{"compound": "monoclinic PdSrCl6", "space_group": "C2/c, No. 15", "method": "r2SCAN+rVV10", "net magnetic moment [μB per atom]": 0.00}
{"compound": "monoclinic In3Cs2Sb3Te", "space_group": "Cm, No. 8", "method": "r2SCAN+rVV10", "net magnetic moment [μB per atom]": 0.00}
{"compound": "monoclinic ThBaBr6", "space_group": "C2/c, No. 15", "method": "r2SCAN+rVV10", "net magnetic moment [μB per atom]": 0.00}
{"compound": "spinel Cu2GeO4", "space_group": "I4_1/amd, No. 141", "method": "r2SCAN+rVV10", "net magnetic moment [μB per atom]": 0.00}
{"compound": "rhombohedral Cu7B6S6", "space_group": "R-3, No. 148", "method": "HSE06 hybrid DFT", "net magnetic moment [μB per atom]": 0.00}
{"compound": "orthorhombic TaCuRb2Se4", "space_group": "Fddd, No. 70", "method": "r2SCAN+rVV10", "net magnetic moment [μB per atom]": 0.00}
{"compound": "rhombohedral MnNiCa3O6", "space_group": "R-3c, No. 167", "method": "r2SCAN meta-GGA", "remark": "the magnetic order is undecided", "net magnetic moment [μB per atom]": 0.09}
{"compound": "orthorhombic Cr2Co3F15", "space_group": "Pnma, No. 62", "method": "r2SCAN+U", "net magnetic moment [μB per atom]": 0.00}
{"compound": "tetragonal Mn3As2", "space_group": "P-4m2, No. 115", "method": "r2SCAN meta-GGA", "net magnetic moment [μB per atom]": 0.00, "lab value": "Mn3As2 (C2/m): saturation moment per atom 0.1938 μB (magnetometry)"}
{"compound": "tetragonal dilithium chromate", "space_group": "I-42d, No. 122", "method": "r2SCAN+U", "net magnetic moment [μB per atom]": 0.00}
{"compound": "cubic BeMg3Se4", "space_group": "P-43m, No. 215", "method": "r2SCAN+rVV10", "net magnetic moment [μB per atom]": 0.00}
{"compound": "tetragonal KSbTe2", "space_group": "I4/mcm, No. 140", "method": "r2SCAN+rVV10", "net magnetic moment [μB per atom]": 0.00}
{"compound": "tetragonal FeK2N2", "space_group": "I4/mmm, No. 139", "method": "r2SCAN meta-GGA", "net magnetic moment [μB per atom]": 0.00}
{"compound": "orthorhombic BeOsV", "space_group": "Pnma, No. 62", "method": "r2SCAN meta-GGA", "net magnetic moment [μB per atom]": 0.00}
{"compound": "ScMnRh2", "space_group": "Fm-3m", "method": "DFT (PBE)", "net magnetic moment [μB per atom]": 1.08}
{"compound": "orthorhombic HfCuNaS3", "space_group": "Cmcm, No. 63", "method": "r2SCAN meta-GGA", "net magnetic moment [μB per atom]": 0.00}
{"compound": "tetragonal VNa4O4Cl", "space_group": "I-4, No. 82", "method": "DFT (PBE)", "net magnetic moment [μB per atom]": 0.00}
{"compound": "Cu2TeSe3", "space_group": "P63cm", "method": "r2SCAN+rVV10", "net magnetic moment [μB per atom]": 0.00}
{"compound": "monoclinic AuCs2ICl6", "space_group": "P2_1/c, No. 14", "method": "r2SCAN+rVV10", "net magnetic moment [μB per atom]": 0.00}
{"compound": "orthorhombic cobalt(II) orthoborate", "space_group": "Pnnm, No. 58", "method": "r2SCAN+U+rVV10", "net magnetic moment [μB per atom]": 0.00}
{"compound": "orthorhombic PdLiNaH4", "space_group": "Pmmm, No. 47", "method": "HSE06 hybrid DFT", "net magnetic moment [μB per atom]": 0.00}
{"compound": "TlYI4", "space_group": "P-1", "method": "r2SCAN meta-GGA", "net magnetic moment [μB per atom]": 0.00}
{"compound": "trigonal Ag2BaSe2", "space_group": "P-3m1, No. 164", "method": "r2SCAN+rVV10", "net magnetic moment [μB per atom]": 0.00}
{"compound": "tetragonal Mn2BaP2", "space_group": "I4/mmm, No. 139", "method": "r2SCAN+rVV10", "net magnetic moment [μB per atom]": 0.00}